According to r²SCAN, B₄Gd₂O₉ (space group P-1, no. 2) has a density of 5.87 g/cm3, an E_hull (compound itself excluded from the hull) of -4 meV atom⁻¹ and an E_coh of 6.96 eV/atom.
According to r²SCAN, the (001) surface of α-Sr2CrO4 (space group I4/mmm) has a work function Φ of 3.03 eV.
At the r²SCAN level, CLaO (space group C2/m, no. 12) shows a B0 of 93 GPa.
According to r²SCAN, a BaO₆Te₂(110) slab (space group Cmcm, no. 63) has a valence band maximum below the vacuum level of 6.04 eV.
At the r²SCAN level, chalcopyrite LiInTe2 (space group I-42d) shows a density of 4.63 g/cm3, an E_hull (compound itself excluded from the hull) of -41 meV atom⁻¹ and an E_coh of 2.91 eV/atom. In experiments on LiInTe2 (I-42d), the density is 4.87 g/cm³ (tetragonal).
According to r²SCAN, CsCl-type FeV has a net spin moment of 0.41 Bohr magnetons per atom. Measurements on it find a net moment of 0.41 μB/atom (roughly).
According to HSE06, AgF₆Ni (space group P-1, no. 2) has a calculated band gap Eg of 2.15 eV.
According to G0W0 from r²SCAN, sigma-AlTa₂ has a τe at 2 eV (G₀W₀) of 7.7 fs, a G0W0 electron inelastic mean free path at 2 eV of 3.3 nm, a G0W0 electron inelastic mean free path at 5 eV of 0.4 nm, a G0W0 hole lifetime at 2 eV of 5.0 fs and a hole IMFP at 2 eV (G0W0) of 0.8 nm.
At the r²SCAN's bands fitted to HSE06's (with spin-orbit coupling) level, chalcopyrite N₂NaP shows an E_CBM − E_VBM of the bands used (HSE06+SOC) of 6.16 eV.
According to r²SCAN+rVV10, the (010) surface of Mg2ZnTe3 (space group Cc) has a valence band maximum below the vacuum level of 5.95 eV.
According to r²SCAN, Al₃LiSc₄ (space group Im-3m, no. 229) has a modulus of rigidity of 50 GPa and a Young's modulus of 122 GPa.
At the HSE06 level, F₆FeTl (space group R-3, no. 148) shows a calculated Eg (direct) of 4.42 eV, a density of 5.06 g/cm3 and an E_hull (compound itself excluded from the hull) of 9 meV atom⁻¹.
At the r²SCAN+rVV10 level, AuITe₂ (space group Pmma, no. 51) shows a formation energy from the elements of -0.12 eV/atom.
At the Meep, on r²SCAN+D4 level, As8Se3 (space group R-3m) shows a wire-grid PER at 193 nm of 9.9 dB and a transmission of the wire grid at 193 nm of 28 %.
At the r²SCAN+rVV10, with independent particles level, Sb2SeCl (space group R-3m) shows an imaginary part of the film's refractive index at 193 nm of 1.84 and a thin-film refractive index (n) at λ = 193 nm of 0.79.
At the r²SCAN level, Ag₂CdSiTe₄ (space group I-4, no. 82) shows an optical dielectric constant calculated with r2SCAN of 9.08.
At the strained cells' levels (r²SCAN, without spin-orbit coupling) level, O₃YZr (space group C2, no. 5) shows a DP constant for holes of 0.6 eV.
At the Boltzmann equation in r²SCAN+rVV10, with Sb's mass set to 74.9 level, BaCaMgSb₂ (space group Cmc2₁, no. 36) (temperature: 300, mass of: Sb, mass: 74.9) shows a coherence fraction κC/(κP + κC) at 300 K from r2SCAN BTE calculations with one element's mass modified of 3.96 %, a relative weight of four-phonon processes in the scattering of heat-conducting phonons at 300 K after changing the mass of one atomic species (r2SCAN Boltzmann transport) of 7.0 %, a mean free path Λ50 at which the normalized cumulative κ_lat reaches 0.5 (r²SCAN BTE, one element's mass modified, T = 300 K) of 26.9 nm, a κL along a at 300 K (BTE, r2SCAN, one element's mass modified) of 2.55 W/m·K, a phonon thermal conductivity along the b axis at T = 300 K from r²SCAN Boltzmann transport calculations with the mass of one atomic species modified of 1.79 W/m·K and a c-axis lattice thermal conductivity at 300 K from the Boltzmann transport equation in r2SCAN with the atomic mass of one element altered of 1.77 W/m·K.
At the r²SCAN level, the (110) surface of BaCd (space group Pm-3m) shows a work function Φ of 2.51 eV.
At the r²SCAN level, CaGe2O5 (space group P-1) shows a modulus of rigidity of 65 GPa and a Young's modulus of 167 GPa.
According to an optimally tuned hybrid with spin-orbit coupling, BaCuScSe₃ (space group Cmcm, no. 63) has a calculated band gap Eg of 1.79 eV.
According to a fit to the RPA's screening (on r²SCAN's bands), GeO₈Ti₃ (space group Cmmm, no. 65) has an inverse range of the dielectric screening of 1.46 Å⁻¹.
According to time-dependent r²SCAN, GaPu₂ (space group P6₃/mmc, no. 194) has a main peak position of the TDDFT energy-loss function of 13.7 eV.
At the r²SCAN, of the electrons alone, at long wavelengths level, BaO₉Si₄ (space group P-6c2, no. 188) shows a birefringence of 0.025 and a n of 1.660.